First-principles data

PBEsol predicts that ZrSiC2 [P3m1] (-1.2% uniaxial strain along [11-20]) has a volume of 13.1 Å³ per atom.

PBE gives YBi2O4Cl [P4/mmm] a volume of 17.2 Å³ per atom. In experiments on it, the volume is 16.46 Å³/atom (diffraction).

PBEsol predicts that ZnO [F-43m] (+1.2% uniaxial strain along [110]) has a volume of 11.8 Å³ per atom. In the lab, unstrained ZnO (P63mc) shows a volume of 11.90 Å³/atom (298 K, diffraction).

PET-OMAD-S (machine-learned potential) predicts that antifluorite Be2C (at 15 GPa) has a volume of 6.3 Å³ per atom. In the lab, Be2C (Fm-3m) at ambient pressure shows a volume of 6.77 Å³/atom (diffraction).